Simulation summary

trigonal Ga₂AlP₃ (No. 156) was studied in r2SCAN+rVV10, where its volume equals 20 Å³/atom.
TiSiO4 (F-43m) was studied in AM05, where its formation energy equals -2.8 eV/atom.
monoclinic CoPt₂NiGe₄ (No. 6) was studied in LDA (remark: doubtful: it includes the strain energy of another functional's geometry), where its formation energy equals -0.4 eV/atom.
Within PW91, wurtzite AlN (No. 186) is found to have a volume of 11 Å³/atom. In the lab, it shows a volume of 10.43 Å³/atom (diffraction).
Within r2SCAN, cubic Li₂RhIn (No. 216) is found to have a volume of 15 Å³/atom.
hexagonal YAlO3 (P63/mmc) was studied in PBE, where its volume equals 12 Å³/atom. Experiment gives it a volume of 12.34 Å³/atom (diffraction).
Within LDA, monoclinic PbLa₂ZrO₆ (No. 14) is found to have a calculated band gap of 1.1 eV.
tetragonal Cs₂HgF₄ (No. 139) was studied in LDA, where its volume equals 20 Å³/atom.
Within PET-OMAD-S (machine-learned potential), ZnSiN2 (R3m) is found to have a shear modulus (Hill average) of 91.39 GPa, a Young's modulus (Hill average) of 234.8 GPa, an elastic constant C11 of 326.0 GPa, an elastic constant C12 of 114.3 GPa, an elastic constant C13 of 97.71 GPa and an elastic constant C33 of 363.1 GPa.
Within r2SCAN, trigonal ordered Ge₀.₂₅Si₀.₇₅ (No. 156) (+1.5% biaxial strain in the (0001) plane) (remark: without LO-TO splitting) is found to have a highest zone-center phonon of 482 cm-1. In the lab, Ge0.25Si0.75 (diamond-type random alloy, Fd-3m) shows a highest zone-centre phonon of 502 cm⁻¹ (film, 300 K, Raman scattering).
Within LDA, orthorhombic Sr₂Pb₂O₃S (No. 42) (remark: doubtful: it includes the strain energy of another functional's geometry) is found to have a formation energy of -1.9 eV/atom.
Within LAK, tetragonal NaReO₄ (No. 88) (remark: doubtful: it includes the strain energy of another functional's geometry) is found to have a formation energy of -2.0 eV/atom. Experimentally, NaReO4 (I41/a) has a formation enthalpy of -1042 kJ/mol (298.15 K).
orthorhombic HfPtSi₂ (No. 31) was studied in RPBE, where its density of states within about 0.2 eV of the Fermi level equals 0.302 states/eV per atom.
Within MACE-MPA-0 (machine-learned potential), monoclinic InGaO3 (C2/m) is found to have a volume of 13 Å³/atom. In experiments on InGaO3 (P63/mmc), the volume is 11.42 Å³/atom (diffraction).
Within PBEsol, Hf2TiVO8 (Pm) (remark: doubtful: it includes the strain energy of another functional's geometry) is found to have a formation energy of -3.1 eV/atom.
orthorhombic perovskite CaTiO₃ (+1% uniaxial strain along [001]) was studied in PET-MAD-S 1.6 (machine-learned potential), where its energy relative to the unstrained cell equals 0.885 meV/atom and its uniaxial stress, positive in tension equals 2.506 GPa.
Within r2SCAN+rVV10, trigonal CdMn₃S₄ (No. 164) (at 1.5 GPa) is found to have a magnetic moment of 0.6 μB/atom.
monoclinic Cd₂Si₂S₃Te₃ (No. 12) was studied in r2SCAN+rVV10 (remark: doubtful), where its density of states within about 0.2 eV of the Fermi level equals 0.282 states/eV per atom.
Within PBEsol, orthorhombic Ba₃LaBi₂ (No. 71) is found to have a calculated band gap of 0.0 eV.
Within PET-MAD-S 1.6 (machine-learned potential), trigonal ordered MgS₀.₅Se₀.₅ (No. 156) is found to have an elastic constant C44 of 15.65 GPa.
trigonal ordered GaTe₀.₁₂₅Se₀.₈₇₅ (No. 156) was studied in optB88-vdW, where its hole mass (harmonic mean over directions) equals 0.277 m_e.
cubic ordered Si₀.₂₅Ge₀.₇₅C (No. 215) (+3% biaxial strain in the (111) plane, other dimensions held) was studied in HSE06@PBE, where its calculated band gap equals 2.4 eV.
rhombohedral B₆N₅Sb (No. 155) was studied in GFN1-xTB (tight binding) (remark: doubtful: it relaxed to a cell whose proportions differ from the given one's by over 8%), where its calculated band gap equals 0.8 eV.
Within PBEsol, orthorhombic Mn₃Co₂IrGe₆ (No. 65) is found to have a volume of 15 Å³/atom.